Q: What does DFT (LDA) give for In3GaO6 (R3, No. 146)?
A: The V/N is 12 A^3/atom.

Task: estimate the DFT-PBE result for RbFeTe2 (C2/c) (-0.75% biaxial strain in the (100) plane).
Answer: V/N 36 A^3/atom

Q: What does DFT (r2SCAN) give for TiGeO4 (Cmmm, No. 65)?
A: The V/N is 10 A^3/atom.

Q: What does DFT (LDA) give for PtCo3SiGe3 (Pm, No. 6)?
A: The V/N is 13 A^3/atom.

Task: estimate the CHGNet 0.3.0 (machine-learned potential) result for Mo2C (Pbcn) (at 5 GPa).
Answer: V/N 12 A^3/atom

Task: estimate the DFT-PBE result for W3Re (P2/m, No. 10) (biaxially strained by +1% in the (001) plane).
Answer: V/N 16 A^3/atom

As measured, SnO2 (P42/mnm) at ambient pressure has a volume of 11.91 Å³/atom (diffraction).
Q: What does DFT-PBE give for SnO2 (Fd-3m, No. 227) (at 1.5 gigapascals)?
A: The V/N is 29 A^3/atom.

Q: What does BLYP give for MgScS2I (I-4m2, No. 119) (biaxially strained by -0.75% in the (001) plane)?
A: The V/N is 28 A^3/atom.

Q: What does DFT-PBE give for HfTa2NbN4 (P-6m2, No. 187) (P-6m2 site ordering, fraction of unlike pairs = 40%)?
A: The V/N is 11 A^3/atom.

Task: estimate the DFT-PBEsol result for HfZr3N4 (C2/m, No. 12) (-1.2% uniaxial deformation along [100]).
Answer: V/N 12 A^3/atom

Task: estimate the PBE+U result for Ba4V7O16 (I-43m).
Answer: V/N 20 A^3/atom

Q: What does PET-OMat-S (machine-learned potential) give for ZrNb5N6 (C2/m, No. 12)?
A: The V/N is 11 A^3/atom.